Calculated properties

Q: What does HISS give for MgScIrNi (F-43m)?
A: The calculated band gap is 0.00 eV.

Task: estimate the r2SCAN+D3(BJ) result for CdHg3Te4 (Amm2).
Answer: calculated band gap 0.00 eV

Task: estimate the MS-PBEl result for BiSI (C2/m).
Answer: calculated band gap 1.74 eV
In the lab, BiSI (Pnma) shows a band gap of 1.59 eV.

Task: estimate the M06-SX result for Al3NAs2 (I-4m2).
Answer: calculated band gap 1.19 eV

Task: estimate the SG4 result for CsK2Tl3I6 (Cm).
Answer: calculated band gap 2.76 eV

Task: estimate the DFT-PBEsol result for WGe (P213) (-4.5% axial strain along [111] at fixed cross-section).
Answer: calculated band gap 0.00 eV

Q: What does GW (G0W0 from HSE06) give for ordered Sc0.5Ga0.5N (Cmmm)?
A: The calculated band gap is 2.28 eV.

Task: estimate the DD-r2SCANH result for Be3Zn2S3Se2 (R3m).
Answer: calculated band gap 3.42 eV